| Compound | Space group | System | Method | Remark | Calculated bandgap energy [eV] | expt. |
|---|---|---|---|---|---|---|
| CsCl-type LaHg | Pm-3m | - | DFT (LDA) | - | 0.0 | - |
| monoclinic Li₃Al₅ | P2/m | - | optB88-vdW | - | 0.0 | - |
| rhombohedral LuCuO₂ | R3̄m | at a pressure of 1.5 GPa | DFT-HSE06 | - | 3.9 | - |
| cubic Ta₂MoLi | Fm3̄m | - | DFT-r2SCAN | - | 0.0 | - |
| orthorhombic Ga₂Al₂P₃As | Amm2 | - | HSE06@PBE | - | 2.0 | - |
| Cu2In2S3Se | C2 | +1% uniaxial strain along [010], other dimensions held | DFT-PBEsol | - | 0.0 | CuInSe0.5S1.5 (alloy, I-42d): band gap 1.33 eV (film, 295 K, optical transmission) |
| orthorhombic SiGe₇ | Pmm2 | shear strain of +1.5% between the [100] and [010] directions | DFT (LDA) | - | 0.3 | - |
| chalcopyrite CuGaS₂ | - | -1.2% biaxial strain parallel to (100) | DFT (LDA) | - | 0.8 | unstrained CuGaS2 (I-42d): band gap 2.43 eV |
| SrTiO3 | P63/mmc | - | DFT (LDA) | - | 1.7 | SrTiO3 (cubic perovskite, Pm-3m): band gap 3.2 eV |
| Hg5Se4Te | I-4m2 | -2% uniaxial strain along [001] | DFT-PBEsol | - | 0.0 | - |
| orthorhombic Ta₃Nb₃Al₄ | Amm2 | at the lattice parameters of Ta₃Nb₃Ga₄ | DFT-PBE | - | 0.0 | - |
| monoclinic Si₈CGe₇ | C2 | +0.75% biaxial strain parallel to (001) | HSE06@PBE | - | 0.9 | - |
| Ba3S2Se | P-6m2 | - | HSE06@PBE | - | 2.9 | - |
| rhombohedral Ge₂SeTe | R3̄m | - | DFT-PBEsol | doubtful: the gap is so narrow that the bands may be crossed or inverted | 0.1 | - |
| orthorhombic HfSnO₄ | Cmmm | shear strain of +3% between the [010] and [001] directions | GW (G₀W₀@LDA) | - | 4.2 | - |
| tetragonal CaSnZnO₃ | P4mm | - | DFT-PBE | doubtful: the gap is so narrow that the bands may be crossed or inverted | 0.1 | - |
| monoclinic GeSi₂ | C2/c | -3.6% biaxial strain parallel to (001) | mBJ | - | 0.9 | - |
| orthorhombic Ga₂Al₂Sb₃As | Fmm2 | - | DFT-PBE | - | 0.3 | - |
| PbHgZn2Te4 | Cm | - | DFT-PBEsol | - | 0.8 | - |
| orthorhombic HfTi₃O₈ | C222 | -3% biaxial strain parallel to (001) | GW (G₀W₀@PBEsol) | - | 3.8 | - |
| As2Se3 | C2/m | - | HSE06@PBE | - | 1.0 | As2Se3 (amorphous): optical gap 1.73 eV (300 K, bulk glass) |
| orthorhombic SnCdZnO₃ | Imm2 | - | DFT-PBE | - | 0.0 | - |
| B4AsSb3 | Amm2 | - | DFT-HSE06 | - | 1.2 | - |
| GeTe | Fm-3m | on the lattice of MnTe | DFT-PBEsol | - | 0.0 | unstrained GeTe (amorphous): optical gap 0.5 eV (300 K, photon energy where absorption coefficient is 100 cm-1, optical absorption) |
| monoclinic Ta₃NbO₁₀ | Pm | uniaxially strained by +0.5% along [001] | HSE06@PBE | - | 3.7 | - |
| rhombohedral WO₂ | R3m | - | HSE06@PBE | - | 1.8 | - |
| trigonal ZnSiN₂ | P3m1 | - | B3LYP | - | 2.3 | - |
| tetragonal SrVO₂Se | P4/mmm | at the lattice parameters of SrNbO₂Se | DFT-PBEsol | - | 0.0 | - |
| sidorenkite (Na₃MnCPO₇) | - | uniaxially strained by -2% along [001] | DFT-PBEsol | - | 2.0 | - |
| rhombohedral Sc₂LuAlO₆ | R3 | - | DFT (LDA) | - | 4.4 | - |
| monoclinic Al₄PAs₃ | Pc | at the lattice parameters of Ga₄PAs₃ | DFT-PBEsol | - | 1.3 | - |
| rhombohedral Pb₂SeTe | R3̄m | +1% biaxial strain parallel to (0001) | GW (G₀W₀@PBE) | - | 0.8 | unstrained PbSe0.5Te0.5 (alloy, Fm-3m): band gap 0.3 eV (300 K, optical gap) |